First-principles data

Boltzmann equation in r2SCAN+rVV10 run on MgIn2GeN4 (Pmn21), temperature: 300 finished: BTE-calculated mean phonon thermal conductivity κ_ph at 300 K using the r²SCAN functional = 46.69 W/mK, lattice contribution to the thermal conductivity along the least conducting axis at 300 K, calculated by solving the BTE with the r²SCAN functional = 43.14 W/mK, κ_L anisotropy (max/min) at 300 K from the r²SCAN phonon BTE = 1.22, ⟨Γ/ω⟩ (phonon BTE, r2SCAN, 300 K) = 0.40 %, relative coherence contribution to the lattice thermal conductivity at 300 K (BTE, r2SCAN) = 0.24 %
Boltzmann equation in r2SCAN+rVV10 run on Mg2ZnTe3 (Imm2), temperature: 300 finished: BTE-calculated mean phonon thermal conductivity κ_ph at 300 K using the r²SCAN functional = 10.40 W/mK, lowest directional κ_L at 300 K (r2SCAN+vdW) = 9.90 W/mK, κ_L anisotropy (max/min) at 300 K from the r²SCAN phonon BTE = 1.12, ⟨Γ/ω⟩ (phonon BTE, r2SCAN, 300 K) = 0.94 %, relative coherence contribution to the lattice thermal conductivity at 300 K (BTE, r2SCAN) = 0.71 %
Boltzmann equation in r2SCAN run on AgCd2AlTe4 (I-4), temperature: 300 finished: BTE-calculated mean phonon thermal conductivity κ_ph at 300 K using the r²SCAN functional = 2.20 W/mK, lowest directional κ_L at 300 K (r2SCAN) = 2.01 W/mK, κ_L anisotropy (max/min) at 300 K from the r²SCAN phonon BTE = 1.14, ⟨Γ/ω⟩ (phonon BTE, r2SCAN, 300 K) = 2.34 %, relative coherence contribution to the lattice thermal conductivity at 300 K (BTE, r2SCAN) = 3.58 %
Boltzmann equation in r2SCAN+rVV10 run on AlGeTe3 (R-3, No. 148), temperature: 300 finished: BTE-calculated mean phonon thermal conductivity κ_ph at 300 K using the r²SCAN functional = 3.83 W/mK, lattice contribution to the thermal conductivity along the least conducting axis at 300 K, calculated by solving the BTE with the r²SCAN functional = 1.13 W/mK, κ_L anisotropy (max/min) at 300 K from the r²SCAN phonon BTE = 4.56, r2SCAN average phonon linewidth-to-frequency ratio at 300 K = 2.2 %, relative coherence contribution to the lattice thermal conductivity at 300 K (BTE, r2SCAN) = 3.21 %
Boltzmann equation in r2SCAN run on pyrochlore La2Hf2O7 (Fd-3m), temperature: 300 finished: BTE-calculated mean phonon thermal conductivity κ_ph at 300 K using the r²SCAN functional = 2.83 W/mK, lattice contribution to the thermal conductivity along the least conducting axis at 300 K, calculated by solving the BTE with the r²SCAN functional = 2.83 W/mK, κ_L anisotropy (max/min) at 300 K from the r²SCAN phonon BTE = 1.00, r2SCAN average phonon linewidth-to-frequency ratio at 300 K = 4.2 %, r2SCAN coherence fraction κ_C/(κ_P + κ_C) at 300 K = 20.6 %
Boltzmann equation in r2SCAN run on ZrSnO4 (P2/c, No. 13), temperature: 300, grain: 20 finished: BTE-calculated mean phonon thermal conductivity κ_ph at 300 K using the r²SCAN functional = 12.77 W/mK, lattice contribution to the thermal conductivity along the least conducting axis at 300 K, calculated by solving the BTE with the r²SCAN functional = 10.26 W/mK, κ_L anisotropy (max/min) at 300 K from the r²SCAN phonon BTE = 1.41, ⟨Γ/ω⟩ (phonon BTE, r2SCAN, 300 K) = 1.33 %, relative coherence contribution to the lattice thermal conductivity at 300 K (BTE, r2SCAN) = 2.94 %, isotropically averaged lattice contribution to the thermal conductivity for a crystallite size of 20 nm at 300 K (DFT, r2SCAN) = 4.95 W/mK
Boltzmann equation in r2SCAN run on Tm5Pt2Te2 (Cmcm, No. 63), temperature: 300 (remark: without scattering by electrons; metallic, and in good metals electrons carry most of the heat; the lattice part leaves out scattering by electrons, so may be too high) finished: BTE-calculated mean phonon thermal conductivity κ_ph at 300 K using the r²SCAN functional = 1.05 W/mK, lowest directional κ_L at 300 K (r2SCAN) = 0.76 W/mK, r2SCAN anisotropy ratio (max/min) of the lattice thermal conductivity κ_L at 300 K = 1.84
Boltzmann equation in r2SCAN run on MnIrO4 (Cmmm, No. 65), temperature: 300 (remark: without scattering by electrons or spins; metallic, and in good metals electrons carry most of the heat; the lattice part leaves out scattering by electrons, so may be too high) finished: BTE-calculated mean phonon thermal conductivity κ_ph at 300 K using the r²SCAN functional = 40.91 W/mK, lattice contribution to the thermal conductivity along the least conducting axis at 300 K, calculated by solving the BTE with the r²SCAN functional = 28.17 W/mK, κ_L anisotropy (max/min) at 300 K from the r²SCAN phonon BTE = 2.17
Boltzmann equation in r2SCAN+rVV10 run on MgCdSe2 (P-4m2), temperature: 300, grain: 20 finished: BTE-calculated mean phonon thermal conductivity κ_ph at 300 K using the r²SCAN functional = 6.83 W/mK, lattice contribution to the thermal conductivity along the least conducting axis at 300 K, calculated by solving the BTE with the r²SCAN functional = 5.99 W/mK, κ_L anisotropy (max/min) at 300 K from the r²SCAN phonon BTE = 1.21, ⟨Γ/ω⟩ (phonon BTE, r2SCAN, 300 K) = 1.23 %, relative coherence contribution to the lattice thermal conductivity at 300 K (BTE, r2SCAN) = 0.91 %, orientationally averaged lattice contribution to the thermal conductivity for a crystallite size of 20 nm at 300 K (vdW-corrected r2SCAN) = 2.12 W/mK
Boltzmann equation in r2SCAN+rVV10 run on AgCdAlTe3 (I-42d, No. 122), temperature: 300 finished: BTE-calculated mean phonon thermal conductivity κ_ph at 300 K using the r²SCAN functional = 1.58 W/mK, lattice contribution to the thermal conductivity along the least conducting axis at 300 K, calculated by solving the BTE with the r²SCAN functional = 1.38 W/mK, κ_L anisotropy (max/min) at 300 K from the r²SCAN phonon BTE = 1.22, ⟨Γ/ω⟩ (phonon BTE, r2SCAN, 300 K) = 2.92 %, relative coherence contribution to the lattice thermal conductivity at 300 K (BTE, r2SCAN) = 8.26 %
Boltzmann equation in r2SCAN+rVV10 run on MgSnAsP (Cc, No. 9), temperature: 300 finished: BTE-calculated mean phonon thermal conductivity κ_ph at 300 K using the r²SCAN functional = 12.78 W/mK, lattice contribution to the thermal conductivity along the least conducting axis at 300 K, calculated by solving the BTE with the r²SCAN functional = 11.42 W/mK, κ_L anisotropy (max/min) at 300 K from the r²SCAN phonon BTE = 1.29, ⟨Γ/ω⟩ (phonon BTE, r2SCAN, 300 K) = 0.88 %, relative coherence contribution to the lattice thermal conductivity at 300 K (BTE, r2SCAN) = 0.57 %
Boltzmann equation in r2SCAN run on Y2ScN3 (C2/m, No. 12), temperature: 300 finished: BTE-calculated mean phonon thermal conductivity κ_ph at 300 K using the r²SCAN functional = 9.04 W/mK, lowest directional κ_L at 300 K (r2SCAN) = 8.81 W/mK, r2SCAN anisotropy ratio (max/min) of the lattice thermal conductivity κ_L at 300 K = 1.04, r2SCAN average phonon linewidth-to-frequency ratio at 300 K = 2.5 %
Boltzmann equation in r2SCAN run on MgGa2SiN4 (Pmn21, No. 31), temperature: 300 finished: BTE-calculated mean phonon thermal conductivity κ_ph at 300 K using the r²SCAN functional = 76.64 W/mK, lattice contribution to the thermal conductivity along the least conducting axis at 300 K, calculated by solving the BTE with the r²SCAN functional = 71.42 W/mK, κ_L anisotropy (max/min) at 300 K from the r²SCAN phonon BTE = 1.13, r2SCAN average phonon linewidth-to-frequency ratio at 300 K = 0.4 %, relative coherence contribution to the lattice thermal conductivity at 300 K (BTE, r2SCAN) = 0.22 %
Boltzmann equation in r2SCAN run on BaCa2O3 (P-3m1, No. 164), temperature: 300, grain: 1 finished: BTE-calculated mean phonon thermal conductivity κ_ph at 300 K using the r²SCAN functional = 3.96 W/mK, lattice contribution to the thermal conductivity along the least conducting axis at 300 K, calculated by solving the BTE with the r²SCAN functional = 3.24 W/mK, κ_L anisotropy (max/min) at 300 K from the r²SCAN phonon BTE = 1.34, ⟨Γ/ω⟩ (phonon BTE, r2SCAN, 300 K) = 3.49 %, relative coherence contribution to the lattice thermal conductivity at 300 K (BTE, r2SCAN) = 7.43 %, average lattice thermal conductivity at 300 K for a grain size of 1 nm (BTE, r2SCAN) = 0.977 W/mK
Boltzmann equation in r2SCAN run on Cu2ZnIn2S5 (C2221, No. 20), temperature: 300 finished: BTE-calculated mean phonon thermal conductivity κ_ph at 300 K using the r²SCAN functional = 7.47 W/mK, lattice contribution to the thermal conductivity along the least conducting axis at 300 K, calculated by solving the BTE with the r²SCAN functional = 6.97 W/mK, κ_L anisotropy (max/min) at 300 K from the r²SCAN phonon BTE = 1.13, r2SCAN average phonon linewidth-to-frequency ratio at 300 K = 1.9 %
Boltzmann equation in r2SCAN+rVV10 run on zinc tin antimonide (I-42d, No. 122), temperature: 300 finished: BTE-calculated mean phonon thermal conductivity κ_ph at 300 K using the r²SCAN functional = 12.40 W/mK, lattice contribution to the thermal conductivity along the least conducting axis at 300 K, calculated by solving the BTE with the r²SCAN functional = 11.95 W/mK, κ_L anisotropy (max/min) at 300 K from the r²SCAN phonon BTE = 1.06, ⟨Γ/ω⟩ (phonon BTE, r2SCAN, 300 K) = 0.82 %, relative coherence contribution to the lattice thermal conductivity at 300 K (BTE, r2SCAN) = 1.29 % [measured: thermal conductivity 4.1 W/(m K) (polycrystal, 85% dense, 295 K, less the electrons' part, laser flash)]